First-principles data

We ran MACE-MPA-0+D3(BJ) (machine-learned potential) on monoclinic Zn2ScAl3O8 [#8] and found that its lowest optical phonon at the zone centre (negative if imaginary) is 107.9 cm⁻¹.
We ran PET-MAD-S 1.6 (machine-learned potential) on monoclinic Ga6SbPTe4 [#12] and found that its shear modulus (Hill average) is 30.10 GPa, its Young's modulus (Hill average) is 76.37 GPa, its Poisson's ratio (Hill average) is 0.269, its longitudinal speed of sound in a polycrystal is 3.850 km/s, its transverse speed of sound in a polycrystal is 2.166 km/s and its elastic Debye temperature is 251.1 K.
We ran PBE on orthorhombic SrPbZr2O6 [#25] (remark: doubtful) and found that its hole mass (harmonic mean over directions) is 1.911 m_e.
We ran PBE on tetragonal Na3NbO8 [#121] (-1% biaxial strain in the (001) plane) (remark: doubtful) and found that its hole mass (harmonic mean over directions) is 5.760 m_e.
When monoclinic Ti3Mo3Si5 [#8] (at 6 GPa) is calculated with PBE, the density of states within about 0.4 eV of the Fermi level is 0.646 states/eV per atom.
We ran HSE06@PBE on a 2D form of Pb2SSe and found that its ionization energy is 4.53 eV.
When trigonal Ga3AlN3Sb [#156] is calculated with PBE, the formation energy is -0.26 eV/atom.
We ran SCAN on trigonal Cd3HgS2Se2 [#156] (remark: doubtful: it includes the strain energy of another functional's geometry) and found that its formation energy is -0.61 eV/atom.
We ran LDA on orthorhombic KLaTi2O6 [#38] (at 2 GPa) (remark: doubtful) and found that its theoretical band gap is 1.79 eV.
We ran PET-OMat-S (machine-learned potential) on cubic Fe3Si [#221] and found that its formation energy is -0.26 eV/atom. Experiment gives Fe3Si (Fm-3m) a formation enthalpy of -103 kJ/mol (at 298 K, by metal solution calorimetry).
We ran GW (G0W0 from PBEsol) on SiGe [Pmma] (at 6 GPa) and found that its theoretical smallest direct gap is 0.955 eV.
We ran PET-OMat-S (machine-learned potential) on a 2D form of WSeTe (+3% biaxial strain in its plane) and found that its lowest optical phonon at the zone centre (negative if imaginary) is 134.0 cm⁻¹.
We ran r2SCAN on NbSn3Se8 [P-6m2] (remark: doubtful: it includes the strain energy of another functional's geometry) and found that its formation energy is -0.29 eV/atom.
When cubic PbZrO3 is calculated with PBE, the volume is 14.7 Å³/atom. Experiment gives PbZrO3 (Pbam) a volume of 14.27 Å³/atom (100 K, diffraction).
When wurtzite InAs is calculated with PET-OMAD-S+D3(BJ) (machine-learned potential), the volume is 27.4 Å³/atom. Experiment gives InAs (F-43m) a volume of 27.79 Å³/atom (diffraction).
We ran HSE06@PBE on KLiTa2O6 [Cmmm] and found that its theoretical smallest direct gap is 4.206 eV.